{"formula": "As2In3P", "sg": "P6_3mc", "xc": "GFN1-xTB (tight binding)", "bulk modulus K [GPa]": 58}
{"formula": "GeN4SiZn2", "sg": "P2_1", "case": "applied [001]–[010] shear of +2.25%", "xc": "DFT (PBEsol)", "m_e* [m₀]": 0.26}
{"formula": "Mo2SeTe3", "case": "2D sheet, +1% uniaxial strain along the shortest lattice vector, other dimensions fixed", "xc": "hybrid DFT (HSE06)", "remark": "doubtful", "electron affinity χ [eV]": 3.90}
{"formula": "tantalum vanadium oxide (TaVO5)", "sg": "Cmmm", "case": "at 6 gigapascals", "xc": "DFT (r2SCAN)", "V/N [Å³/atom]": 16.4, "measured": "TaVO5 (Pnma) at ambient pressure: volume = 16.19 Å³/atom (diffraction)"}
{"formula": "Ti7Ag3Al4", "sg": "P4mm", "xc": "EAM (force field)", "lowest Γ-point phonon frequency excluding acoustic modes (imaginary reported as negative) [1/cm]": 25.48}
{"formula": "cadmium zinc tin oxide (CdZnSn2O6)", "sg": "R3", "case": "R3 ordering, 77% unlike pairs", "xc": "MACE-MPA-0+D3(BJ) (machine-learned potential)", "energy per atom referenced to the R3-ordered phase with 46% unlike pairs [meV per atom]": 25.51}
{"formula": "cadmium zinc sulfide (Cd3ZnS4)", "sg": "P3m1", "xc": "DFT-LDA", "m_e* [m₀]": 0.13}
{"formula": "indium gallium scandium nitride (In2GaScN4)", "sg": "Pm", "xc": "DFT (PBEsol)", "V/N [Å³/atom]": 14.1}
{"formula": "CO2", "sg": "P3_121", "xc": "DFT (PBEsol)", "lowest Γ-point phonon frequency excluding acoustic modes (imaginary reported as negative) [1/cm]": 199.2, "ε_∞ (isotropic average)": 3.485, "isotropically averaged refractive index n(λ → ∞)": 1.867, "extraordinary minus ordinary refractive index": 0.045, "measured": "CO2 (cubic): refractive index = 1.4 (at 589 nm, solid CO2)"}
{"formula": "CN3Ti4", "sg": "C2/m", "xc": "DFT (PBEsol)", "enthalpy of formation [eV per atom]": -1.73}
{"formula": "wurtzite CuCl", "sg": "P63mc", "xc": "PET-OMat-S (machine-learned potential)", "elastic tensor component C44 [GPa]": 10.06}
{"formula": "Ir2PtNiSi4", "sg": "Pm", "case": "-2.4% biaxial strain in the (100) plane", "xc": "DFT (PBE)", "density of states within about 0.2 eV of the Fermi energy [states/eV per atom]": 0.274, "half-trace of the in-plane stress tensor (compression negative) [GPa]": -8.091}
{"formula": "S4SbV", "sg": "P3m1", "xc": "PBE+D3(BJ)", "density of states within about 0.2 eV of the Fermi energy [states/eV per atom]": 0.518, "spin polarization near the Fermi level [%]": 44.01, "largest atomic spin magnetic moment [μ_B]": 1.159}
{"formula": "Ge2PbTe3", "sg": "P-3m1", "xc": "DFT-LDA", "calculated electronic band gap [eV]": 0.50}
{"formula": "Hf2SnSiO8", "sg": "I-4m2", "xc": "SevenNet-0 (machine-learned potential)", "enthalpy of formation [eV per atom]": -2.78}
{"formula": "Cu3Zn2 intermetallic", "sg": "R-3m", "case": "at the lattice parameters of Ag3Zn2", "xc": "DFT (PBE)", "remark": "doubtful", "density of states within about 0.2 eV of the Fermi energy [states/eV per atom]": 0.346}
{"formula": "BaSrRu2O6", "sg": "Imm2", "xc": "revPBE", "density of states within about 0.2 eV of the Fermi energy [states/eV per atom]": 0.386, "spin polarization near the Fermi level [%]": -44.42, "largest atomic spin magnetic moment [μ_B]": 1.038}
{"formula": "cubic O3SnSr", "xc": "DFT (PBEsol)", "arithmetic mean of the Voigt and Reuss shear moduli [GPa]": 93.65, "aggregate Young's modulus Y (VRH) [GPa]": 234.1, "elastic tensor component C11 [GPa]": 308.5, "elastic tensor component C12 [GPa]": 79.81, "elastic tensor component C44 [GPa]": 81.92, "VRH Poisson's ratio": 0.250}
{"formula": "platinum selenide (PtSe)", "sg": "P4_2/mmc", "xc": "DFT (r2SCAN)", "V/N [Å³/atom]": 21.6}
{"formula": "scandium aluminum nitride (Sc4AlN5)", "sg": "R-3m", "case": "applied [11-20]–[1-100] shear of +3.6%", "xc": "DFT (PBE)", "mean nearest-neighbour distance [Å]": 2.183, "minimum first-shell coordination distance d_min of N [Å]": 2.088, "maximum first-shell N–neighbour separation r_max [Å]": 2.259}
{"formula": "BiGaSe2Te", "sg": "R3m", "xc": "PBEsol+D3(BJ)", "V/N [Å³/atom]": 24.9}
{"formula": "indium aluminum antimonide (In5AlSb6)", "sg": "Cm", "xc": "SevenNet-0 (machine-learned potential)", "remark": "without LO-TO splitting", "ω_max(Γ) [1/cm]": 270}
{"formula": "chalcopyrite CuAlS2", "sg": "I-42d", "xc": "PET-OMAD-S+D3(BJ) (machine-learned potential)", "enthalpy of formation [eV per atom]": -0.88}
{"formula": "scheelite-type NaO4Re", "case": "(001) plane strained biaxially by +3.6%", "xc": "DFT (PBEsol)", "V/N [Å³/atom]": 14.5}